AM05 predicts that Co₃CeB₂ (P6/mmm, no. 191) has a mean atomic volume of 11 A^3/atom. In the lab, it shows a volume of 11.23 Å³/atom (diffraction).